Simulation summary

| Formula | Symmetry | System | Theory | Remark | Result | expt. |
|---|---|---|---|---|---|---|
| Al₂NP | P-4m2, tetragonal | - | LDA | - | mass per unit volume 2.833 g cm⁻³; mean nearest-neighbour distance 2.046 Å; a-axis lattice constant 3.455 Å; cell length c 4.858 Å; mean Al-site bond distance (CN = 4) 2.124 Å | - |
| BaMg₂P₂ | P-3m1, trigonal | - | PBE | - | mass per unit volume 3.241 g cm⁻³; mean nearest-neighbour distance 2.768 Å; a-axis lattice constant 4.387 Å; cell length c 7.619 Å; mean P-site bond distance (CN = 4) 2.643 Å | a = 4.367 Å (powder, Guinier X-ray diffraction) |
| Sc₂BN₃ | P6₃mc, hexagonal | - | PBEsol | - | mass per unit volume 3.409 g cm⁻³; mean nearest-neighbour distance 1.816 Å; a-axis lattice constant 3.272 Å; cell length c 15.00 Å; mean Sc-site bond distance (CN = 4) 2.037 Å | - |
| fluorite-type cobalt disilicide | - | uniaxial strain ∥ [110]: +3% | LDA | - | mass per unit volume 5.149 g cm⁻³; mean nearest-neighbour distance 2.281 Å; shortest Co nearest-neighbour distance 2.281 Å; longest Co–X distance (X = first-shell neighbor) 2.307 Å; avg. transverse strain ε_T -0.862 % | unstrained CoSi2 (cubic, Fm-3m): density 4.95 g/cm³ |
| ordered W₀.₅Mo₀.₅ | Cmmm, orthorhombic | - | PBE | - | mass per unit volume 14.57 g cm⁻³; mean nearest-neighbour distance 2.741 Å; a-axis lattice constant 3.172 Å; lattice parameter b 4.496 Å; cell length c 4.471 Å; shortest W nearest-neighbor distance 2.741 Å | - |
| Ti₃Al₃C₅ | P6₃/mmc, hexagonal | - | r2SCAN | - | mass per unit volume 4.035 g cm⁻³; mean nearest-neighbour distance 2.052 Å; a-axis lattice constant 3.212 Å; cell length c 26.21 Å; mean Ti-site bond distance (CN = 6) 2.249 Å | - |
| Ru₇Pt | P4/mmm, tetragonal | - | LDA | - | mass per unit volume 13.60 g cm⁻³; mean nearest-neighbour distance 2.630 Å; a-axis lattice constant 4.539 Å; cell length c 5.350 Å; mean Pt-site bond distance (CN = 10) 2.650 Å | - |
| rhombohedral barium titanate | R3m, rhombohedral | - | r2SCAN | - | mass per unit volume 5.960 g cm⁻³; mean nearest-neighbour distance 2.067 Å; a-axis lattice constant 5.678 Å; cell length c 6.982 Å; shortest Ti nearest-neighbor distance 1.888 Å | a = 5.654, c = 6.954 Å (diffraction); BaTiO3 (phase II): density 6.02 g/cm³ (calculated density, as from X-ray cell) |
| Mn6SiGeC2 | P4/mmm | - | PBE | - | mass per unit volume 7.055 g cm⁻³; mean nearest-neighbour distance 2.037 Å; a-axis lattice constant 3.766 Å; cell length c 7.539 Å; mean Si-site bond distance (CN = 12) 2.641 Å | - |
| GaInO3 | R32 | - | PBEsol | - | mass per unit volume 6.885 g cm⁻³; mean nearest-neighbour distance 2.031 Å; a-axis lattice constant 5.284 Å; cell length c 13.92 Å; mean In-site bond distance (CN = 6) 2.183 Å | - |
| Ti₃SiGe₄ | P-43m, cubic | - | PBE | - | mass per unit volume 3.894 g cm⁻³; mean nearest-neighbour distance 2.478 Å; a-axis lattice constant 5.820 Å; mean Ti-site bond distance (CN = 4) 2.550 Å | - |
| B2 ruthenium monosilicide | - | -1.5% (110) biaxial strain | PBEsol | - | mass per unit volume 8.840 g cm⁻³; mean nearest-neighbour distance 2.483 Å; shortest Ru nearest-neighbour distance 2.483 Å; longest Ru–X distance (X = first-shell neighbor) 2.532 Å; lattice strain Δd/d_0 of the (110) planes 1.415 % | unstrained RuSi (β, B2, Pm-3m): density 8.5 g/cm³ |
| tulameenite (FePt₂Cu) | - | - | PBEsol | not the ground state | mass per unit volume 15.74 g cm⁻³; mean nearest-neighbour distance 2.632 Å; a-axis lattice constant 3.897 Å; cell length c 3.539 Å; mean Cu-site bond distance (CN = 12) 2.674 Å | density 14.9 g/cm³ (tulameenite), a = 3.902, c = 3.585 Å (tulameenite) |
| InBP2 | C2/m | - | PBE | - | mass per unit volume 4.531 g cm⁻³; mean nearest-neighbour distance 2.057 Å; a-axis lattice constant 11.74 Å; lattice parameter b 3.255 Å; cell length c 8.769 Å; β (conventional cell) 124.8 deg | - |
| LaAl₃O₆ | R3, rhombohedral | - | PBE | - | mass per unit volume 5.077 g cm⁻³; mean nearest-neighbour distance 1.944 Å; a-axis lattice constant 5.146 Å; cell length c 13.52 Å; mean La-site bond distance (CN = 6) 2.498 Å | - |
| AgGaS2 | Amm2 | - | PBEsol | - | mass per unit volume 5.295 g cm⁻³; mean nearest-neighbour distance 2.432 Å; a-axis lattice constant 3.492 Å; lattice parameter b 3.478 Å; cell length c 12.48 Å; mean Ag-site bond distance (CN = 4) 2.481 Å | AgGaS2 (I-42d): density 4.702 g/cm³ (298 K) |
| silica | I4₁/amd, tetragonal | - | PBEsol | - | mass per unit volume 3.849 g cm⁻³; mean nearest-neighbour distance 1.763 Å; a-axis lattice constant 3.503 Å; cell length c 8.449 Å; shortest Si nearest-neighbor distance 1.763 Å | SiO2 (α-tridymite): density 2.27 g/cm³ (298 K) |
| TaW₂MoS₈ | Pmm2, orthorhombic | - | PBE+D3(BJ) | - | mass per unit volume 7.063 g cm⁻³; mean nearest-neighbour distance 2.412 Å; a-axis lattice constant 3.192 Å; lattice parameter b 11.99 Å; cell length c 5.534 Å; mean Ta-site bond distance (CN = 6) 2.440 Å | - |
| Hf₃ZrCP₃ | Amm2, orthorhombic | - | PBE | - | mass per unit volume 9.040 g cm⁻³; mean nearest-neighbour distance 2.462 Å; a-axis lattice constant 3.573 Å; lattice parameter b 7.330 Å; cell length c 10.26 Å; mean P-site bond distance (CN = 6) 2.625 Å | - |
| InAsF₄ | Cmmm, orthorhombic | - | PBEsol | - | mass per unit volume 4.067 g cm⁻³; mean nearest-neighbour distance 2.141 Å; a-axis lattice constant 8.081 Å; lattice parameter b 8.146 Å; cell length c 3.296 Å; mean In-site bond distance (CN = 6) 2.675 Å | - |
| Mg₄HfSnSi₂N₈ | P1, triclinic | - | PBE | - | mass per unit volume 4.719 g cm⁻³; mean nearest-neighbour distance 1.916 Å; a-axis lattice constant 5.109 Å; lattice parameter b 5.719 Å; cell length c 6.776 Å; mean Hf-site bond distance (CN = 4) 2.054 Å | - |
| ordered Ba₀.₅Ca₀.₅Cu₂O₂ | I-4m2, tetragonal | - | PBEsol | - | mass per unit volume 5.563 g cm⁻³; mean nearest-neighbour distance 1.950 Å; a-axis lattice constant 5.527 Å; cell length c 9.684 Å; mean Ca-site bond distance (CN = 2) 2.262 Å | - |
| Hf₄Al₂CN | P-3m1, trigonal | - | PBEsol | - | mass per unit volume 10.43 g cm⁻³; mean nearest-neighbour distance 2.408 Å; a-axis lattice constant 3.207 Å; cell length c 14.20 Å; mean Hf-site bond distance (CN = 3) 2.231 Å | - |
| barium carbonate | C2/m, monoclinic | - | LDA | - | mass per unit volume 4.432 g cm⁻³; mean nearest-neighbour distance 1.554 Å; a-axis lattice constant 7.227 Å; lattice parameter b 5.190 Å; cell length c 8.571 Å; β (conventional cell) 113.1 deg | BaCO3 (witherite, Pnma): density 4.3 g/cm³ |